Experiment gives Fe2N (P-31m) a volume of 9.75 Å³/atom (diffraction). We ran r²SCAN on diiron nitride (Fe2N) (Pnnm) and found that its volume is 10.0 Å^3/atom.